At the PBE+rVV10L level, AgCoAlO₃ (Imm2) (remark: not the ground state) shows a net magnetic moment μ of 0.50 μB per atom.

At the PBE level, In3As2Sb (Cm) shows an a-axis lattice constant of 7.762 Å, a lattice constant b of 13.45 Å, a c lattice constant of 4.478 Å, a D_calc of 5.359 g/cm³, a mean NN distance of 2.709 Å and a mean separation ⟨d⟩ between antimony and its 4 closest neighbors of 2.848 Å.

According to PBE, bismuth oxyselenide (101) (I4/mmm) (t_film = 3.7 Å) has a valence band maximum below the vacuum level of 4.77 eV. As measured, Bi2O2Se (I4/mmm) has an ionisation energy of 5.1 eV (n-type, valence band level).

At the LDA level, a free-standing 2D crystal of lead(IV) fluoride (I4/mmm) (3L) shows a conduction-band effective mass of 0.80 m0.

According to r2SCAN+D4, ZnAl₂ (10-10) (P-3m1) (t_film = 12.1 Å) (remark: doubtful: it includes the strain energy of another functional's geometry) has a specific surface energy of 1.11 J/m2.

According to r2SCAN+rVV10, a neutral W vacancy (next to 2 Se, 4 Te and 2 W) in W2Mo2SeTe7 (Pm) (24-atom cell) has a mean outward displacement of first-shell atoms from the defect site of 0.052 Å and a max. displacement of host atoms of 0.599 Å.

At the PBE0@PBE level, fergusonite yttrium orthoniobate shows a computed electronic band gap of 6.36 eV. Experimentally, it has a band gap of 4.56 eV (monoclinic fergusonite, powder, 300 K, diffuse reflectance).

According to r2SCAN, M'-lutetium orthotantalate (010) (t_film = 10.8 Å) has a valence band maximum below the vacuum level of 8.03 eV.

According to PBEsol+SOC, TiWAl₄ (Fdd2) has a density of electronic states g(E) within roughly 0.4 eV on either side of the Fermi level of 0.598 states/eV per atom.

At the PBEsol level, bismuth orthophosphate (001) (Cmcm) (t_film = 7.2 Å) shows a mean NN distance of 1.673 Å, a separation of the film's two opposite outermost atomic planes of 5.908 Å and a minimum atomic pair distance r_min of 1.535 Å.

At the PBE level, Ir₄Pd (100) (C2/m) (t_film = 7.9 Å) shows a mean NN distance of 2.623 Å, a separation of the film's two opposite outermost atomic planes of 6.812 Å and a minimum atomic pair distance r_min of 2.566 Å.

According to PET-OMat-S+D3(BJ) (machine-learned potential), a neutral Sb-on-Te antisite (Sb(Te)) (3-fold site) in Sb₂SeTe₂ (R3m) (35-atom supercell, referenced to the pure elements) has a formation energy E_f of 0.36 eV.

At the r2SCAN level, P substituting for S (site 2 of 2) in Pb5S4Se (Immm) (12.5% P) shows an a-axis lattice constant of 4.218 Å, a lattice constant b of 5.990 Å, a c lattice constant of 21.30 Å, an average distance from the dopant site to its 6 nearest neighbors of 2.913 Å and a volumetric strain based on volume per atom of -1.206 %.

According to PBEsol, Sr₂InPO₆ (110) (Fm-3m) (t_film = 10.9 Å) has a specific surface energy of 1.64 J/m2.

At the PET-MAD-S 1.6 (machine-learned potential) level, ordered Zr₀.₅Ti₀.₅GeSi (F222) shows a shear modulus (VRH average) of 78.32 GPa, an E_Hill of 190.6 GPa, a polycrystalline Poisson's ratio ν (Hill average) of 0.217, an aggregate compressional wave velocity VP of 6.117 km/s, a vt (polycrystal) of 3.677 km/s and a ΘD (elastic) of 477.8 K.

At the PET-OMAD-S (machine-learned potential) level, SnGeSi₄ (P-1) shows a ΔHf of 0.06 eV atom⁻¹.

According to LDA, a free-standing 2D crystal of BiSbSeTe₂ (R3m) (2L) (remark: doubtful) has an EA of 4.74 eV.

According to PBE+D3(BJ), a sheet of AsSbSTe2 (R3m) (2 layers) (remark: doubtful) has a valence band maximum below the vacuum level of 4.71 eV.

At the LDA level, a neutral K vacancy (V(K)) in K₂CaC₂O₆ (R-3m) (33-site supercell) (remark: doubtful: the moment doesn't fit the electron count, so bands are partly filled on this k-mesh) shows a net spin magnetisation per cell of 0.778 Bohr magnetons and a highest spin moment of any atom of 0.075 Bohr magnetons.

According to r2SCAN, Rh substituting for Ru (next to 3 Ge, 6 Ru and 4 Si) in Ru2GeSi (P21) (1 in 16) (remark: doubtful: it includes the strain energy of another functional's geometry) has a ΔE_sub of -0.13 eV.

According to rVV10, a free-standing 2D crystal of 1T-Sc₂CCl₂ (2L) has a valence band maximum below the vacuum level of 6.08 eV.

According to PBEsol, the (11-20) surface of HgMg3S2Te2 (P3m1) (10.8 Å film) has a specific surface energy of 0.26 J/m2.

According to PBEsol, Mg₂Pt₃O₈ (0001) (R-3m) (t_film = 14.5 Å) has a specific surface energy of 0.70 J/m2.

At the MACE-MPA-0 (machine-learned potential) level, BiSbSe₃ (Pnma) shows a volume of 30.2 Å³/atom.